Simulation summary

Crystal & Space group & Case & Theory & Remark & Result & expt. \\
\hline
α-C$_{3}$Mg$_{2}$(001) surface & - & thickness t = 7.4 Å & SCAN & - & ionization potential 3.86 eV & - \\
AgZn2GaSe4 & Pm & Br substituting for Se (next to 1 Ga and 3 Zn), 1 in 16 & optB88-vdW & doubtful: it includes the strain energy of another functional's geometry & substitution energy 0.36 eV & - \\
LiPF6 & Fm-3m & (001) surface, 14.6 Å film & HISS & - & theoretical band gap 11.38 eV & - \\
tetragonal CoMo$_{6}$Pt & P4/mmm & Mo$_\text{Co}$ (q = 0) center, calculated in a cell of 32 atoms & HISS & - & density of states within about 0.4 eV of the Fermi level 0.579 states/eV per atom; spin polarisation near the Fermi level -3.34 %; net spin moment of the cell 6.191 μB; largest spin moment on one atom 1.964 μB & - \\
tetragonal NbRh & P4/mmm & - & r2SCAN & - & lattice constant a 2.853 Å; lattice constant c 3.842 Å & a = 2.842, c = 3.809 Å (diffraction) \\
YNi2Al3 & P6/mmm & neutral Y vacancy (6-fold site), 36-atom cell, from the pure elements & HSE06 & doubtful: it includes the strain energy of another functional's geometry & formation energy 3.69 eV & - \\
rhombohedral N$_{18}$Ta$_{17}$V & R3m & - & HSEsol & - & density of states within about 0.4 eV of the Fermi level 0.029 states/eV per atom & - \\
monoclinic Co$_{8}$CuNiPd & Cm & - & PBEsol & - & formation energy 0.06 eV/atom & - \\
hexagonal BaZn & P6$_{3}$/mmc & - & PBEsol & - & formation energy -0.17 eV/atom & - \\
ScCuSnS3 & Cmc21 & (110) surface, 3.6 Å film & r²SCAN+SOC & - & theoretical smallest direct gap 1.808 eV & - \\
tetragonal Ge$_{2}$Lu$_{2}$Mg(100) surface & P4/mbm & thickness t = 14.1 Å & optB88-vdW & doubtful: it includes the strain energy of another functional's geometry & surface energy 1.46 J/m2 & - \\
TaPt3Ni & C2/c & - & r2SCAN & - & volume 14.7 Å³/atom & - \\
CsSnS3 & - & (110) film, about 7 Å thick, with Te for the outermost S & HISS & - & theoretical band gap 2.87 eV & - \\
Ta4W5 & I4/mmm & (101) surface, 9.1 Å film & HSE06 & doubtful: it includes the strain energy of another functional's geometry & surface energy 3.61 J/m2 & - \\
tetragonal GaInScZr & P4mm & - & PET-MAD-S 1.6 (machine-learned potential) & - & lowest optical phonon at the zone centre (negative if imaginary) 94.80 cm⁻¹ & - \\
Nb2Co3Cu & Ama2 & (010) surface, 12.3 Å film & r2SCAN & - & surface energy 2.53 J/m2 & - \\
monoclinic Hf$_{2}$SSe$_{5}$Ta & Cm & two-dimensional crystal, 1-layer-thick film & rVV10 & - & cleavage energy 0.41 J/m2 & - \\
monoclinic FeGeYb(010) surface & C2/m & thickness t = 4.1 Å & PBEsol+SOC & - & work function 3.62 eV & - \\
tetragonal Al$_{4}$NiRh$_{5}$ & P4/mmm & V$_\text{Al}$ (q = 0) center (8-fold site), calculated in a cell of 40 atoms & r2SCAN & - & mean outward shift of the defect site's first shell of neighbours -0.021 Å; largest shift of a host atom 0.125 Å & - \\
orthorhombic GeNi & - & - & PBEsol & - & density of states within about 0.2 eV of the Fermi level 0.297 states/eV per atom & - \\
Zr3CN & R3m & Ti substituting for Zr (next to 3 N), 1 in 21 & HSE06 & - & density of states within about 0.4 eV of the Fermi level 0.352 states/eV per atom; spin polarisation near the Fermi level -18.73 %; net spin moment of the cell 3.538 μB; largest spin moment on one atom 0.161 μB & - \\
tetragonal Ca$_{3}$Ga$_{4}$Pt$_{4}$ & I$\bar{4}$2m & V$_\text{Ca}$ (q = 0) center (site 2 of 2), calculated in a cell of 33 atoms & vdW-DF & - & density of states within about 0.4 eV of the Fermi level 0.397 states/eV per atom & - \\
tetragonal Ga$_{9}$In$_{2}$Mg & P4/mmm & Pb$_\text{In}$ center, 1 out of 8 & PBEsol & - & density of states within about 0.4 eV of the Fermi level 0.388 states/eV per atom & - \\
triclinic Al$_{3}$B$_{2}$InP$_{6}$ & P1 & - & r2SCAN & - & lattice constant a 3.656 Å; lattice constant b 6.183 Å; lattice constant c 9.783 Å & - \\
layered Li$_{2}$O$_{7}$Ti$_{3}$ & - & In$_\text{Ti}$ center (site 3 of 3), 1 out of 12 & DD-r²SCANH & doubtful & theoretical widest gap near the Fermi level 3.165 eV & - \\
ordered Rb0.5Li0.5HBr2 & I222, No. 23 & - & PBEsol & - & density 3.237 g/cm³; mean distance to the nearest neighbour 2.041 Å; lattice constant a 6.059 Å; lattice constant b 8.004 Å; lattice constant c 8.759 Å; mean distance from Br to its nearest neighbour 1.714 Å & - \\
orthorhombic Al$_{3}$GaIn$_{4}$Sb$_{8}$ & Fmm2 & Al$_\text{In}$ (q = 0) center, calculated in a cell of 32 atoms & r²SCAN+D3(BJ) & - & theoretical widest gap near the Fermi level 0.723 eV; theoretical gap between filled and empty levels 0.723 eV & - \\
triclinic C$_{2}$Ge$_{5}$Si$_{5}$Sn$_{2}$ & P1 & - & PBEsol & - & density of states within about 0.4 eV of the Fermi level 0.145 states/eV per atom & - \\
WSe2 & - & In substituting for W in a sheet, 1 in 12 & PBEsol & doubtful & theoretical widest gap near the Fermi level 0.637 eV & - \\
orthorhombic CsO(110) surface & Cmce & thickness t = 15.9 Å & HSE12s & - & theoretical band gap 2.07 eV & - \\
monoclinic AgHgIn$_{2}$Pd$_{4}$Sc$_{8}$ & P2/m & - & LDA (VWN) & doubtful: it includes the strain energy of another functional's geometry & energy of mixing from Sc4Pd2AgIn and Sc4Pd2HgIn in the R-3m structure 0.191 meV/atom & - \\
orthorhombic Ca$_{2}$Ge$_{3}$Pd$_{4}$Si & C222 & Hf$_\text{Ca}$ center, 1 out of 6 & BEEF-vdW & - & density of states within about 0.4 eV of the Fermi level 0.473 states/eV per atom & - \\